First-principles data

Q: What does r2SCAN+U give for Ni2O3 (space group C2/m, no. 12)?
A: The average volume per atom is 10 Å3/atom.

Task: estimate the r2SCAN+rVV10 result for Sc2MgGeP4 (space group Pm, no. 6).
Answer: theoretical band-gap energy 0.0 eV

Q: What does r2SCAN give for Fe2B7 (space group Pbam, no. 55)?
A: The energy lowering from the most stable collinear to a spiral spin structure is 0.0 meV per magnetic atom, the departure from collinearity between the closest mutually rotated neighbouring moments in the spiral is 0.00 ° and the spin-spiral rotation angle per unit length is 0 ° per nm.

Task: estimate the r2SCAN+rVV10 result for Cu2CoSe3 (space group I4/mmm, no. 139).
Answer: formation energy per atom -0.1 eV per atom

Task: estimate the r2SCAN result for AlGe3N5 (space group Pna21, no. 33).
Answer: theoretical band-gap energy 1.9 eV

Task: estimate the r2SCAN+rVV10 result for Al(H2PO4)3 (space group R3c, no. 161).
Answer: average volume per atom 11 Å3/atom
Experimentally, Al(H2PO4)3 (P2/c) has a volume of 10.31 Å³/atom (296 K, diffraction).

Task: estimate the r2SCAN result for CsBePO3F2 (space group P213, no. 198).
Answer: theoretical E_g (direct) 6.45 eV

Task: estimate the diffusion Monte Carlo on cohesion (with LDA's fixed nodes, against r2SCAN) result for Cs2BaTe2O8 (space group Cm, no. 8).
Answer: change in cohesive energy on going from DFT to diffusion QMC -0.20 eV per atom